How well do first-principles methods describe C6H5BKN3 (P-1)?

Volume
- expt.: 13.75 Å³/atom (100 K, diffraction)
- calculated, r2SCAN+rVV10: 13.15 Å³/atom